Computed values

| Formula | Symmetry | System | Method | Remark | Result | measured |
|---|---|---|---|---|---|---|
| CaSnZr2O6 | P4/mmm | - | HSE06 | - | computed band gap 3.75 eV | - |
| Li2TaAsO6 | R-3 | - | PBEsol | without LO-TO splitting | highest zone-center phonon 870 cm⁻¹ | - |
| α-trisilicon tetranitride | - | - | r2SCAN+D3(BJ)-ATM | - | volume 10.4 Å³ per atom | volume = 10.49 Å³/atom (diffraction) |
| HfNbTi2O8 | Pm | +3.6% [100]/[010] shear strain | PBE | - | largest spin moment on one atom 0.284 μB; energy relative to the unstrained cell 4.585 meV/atom; shear stress 3.464 GPa | - |
| WSnS3Se | P3m1 | - | PBEsol | doubtful: it includes the strain energy of another functional's geometry | formation energy -0.38 eV per atom | - |
| HfZr5N6 | C2/m | - | PBEsol | - | shortest distance from Zr to its first shell of neighbours 2.270 Å; longest distance from Zr to its first shell of neighbours 2.305 Å | - |
| B2 ZrRu | Pm-3m | - | PBE | - | density of states within about 0.2 eV of the Fermi level 0.300 states/eV per atom; mean Fermi velocity 6.796 10⁵ m/s | - |
| ZrMoSe3Te | P3m1 | - | optB88-vdW | - | volume 24.8 Å³ per atom | - |
| InGaN2 | R-3m | - | rev-vdW-DF2 | doubtful: the gap is so narrow that the bands may be inverted | hole mass (harmonic mean over directions) 0.604 m_e | - |
| NbTiSiGe | Pmmm | - | PBEsol | - | lowest optical phonon at the zone centre (negative if imaginary) -30.73 cm⁻¹ | - |
| CsCu2Cl3 | Cmcm | (001) biaxial strain, ε∥ = +4.5%, ε⊥ = 0 | PBEsol | - | energy relative to the unstrained cell 6.453 meV/atom; mean in-plane stress, positive in tension 0.948 GPa | - |
| tungsten(IV) sulfide (WS2) | P6_3/mmc | under biaxial strain of -1.2% in the (0001) plane | GW (G0W0 from LDA) | - | computed band gap 1.39 eV | unstrained WS2 (P63/mmc): band gap = 1.4 eV (bulk, indirect) |
| In2AgCu | P-6m2 | - | PET-OMat-S (machine-learned potential) | - | elastic constant C11 77.34 GPa; elastic constant C12 87.81 GPa; elastic constant C13 24.70 GPa; elastic constant C33 154.9 GPa; elastic constant C44 16.96 GPa | - |
| Ge2SbAlTe5 | P3m1 | P = 1.5 GPa | rVV10 | - | change in volume -3.365 % | - |
| thallium hexachlorostannate (Tl2SnCl6) | Fm-3m | P = 1 GPa | GLLB-SC | - | electron effective mass 0.45 electron masses | - |
| Ca2NiSn2O7 | P-42_1m | - | PBE+U | - | volume 15.6 Å³ per atom | - |
| Ru11Rh | Amm2 | - | r2SCAN | - | volume 13.5 Å³ per atom | - |
| wurtzite BAs | P63mc | - | GFN1-xTB (tight binding) | - | shear modulus (Hill average) 132.5 GPa; Young's modulus (Hill average) 309.7 GPa; elastic constant C11 349.4 GPa; elastic constant C12 73.33 GPa; elastic constant C13 38.22 GPa | BAs (cubic, F-43m): Young's modulus = 388 GPa (single crystal); BAs (zincblende, F-43m): shear modulus = 128 GPa (single crystal, averaged) |
| VNbN2 | P-6m2 | under biaxial strain of +1% in the (11-20) plane | PBE | - | strain normal to the (11-20) plane -0.598 % | - |
| Ta2MoHg | Fm-3m | - | PBE | - | volume 18.1 Å³ per atom | - |
| alpha-dilithium oxide | - | under biaxial strain of -2% in the (111) plane | PBE | without LO-TO splitting | highest zone-center phonon 547 cm⁻¹ | unstrained Li2O (antifluorite, Fm-3m): highest zone-centre phonon = 520 cm⁻¹ (powder, Raman spectroscopy) |
| ZrSi4Ge5 | R3m | - | PBE | - | volume 23.4 Å³ per atom | - |
| ε-cobalt monosilicide | - | -3% strain applied along the [001] axis | PBEsol | - | energy relative to the unstrained cell 10.59 meV/atom; uniaxial stress, positive in tension -10.77 GPa | - |
| PtSTe | R3m | - | r2SCAN+D3(BJ) | doubtful | density of states within about 0.2 eV of the Fermi level 0.293 states/eV per atom | - |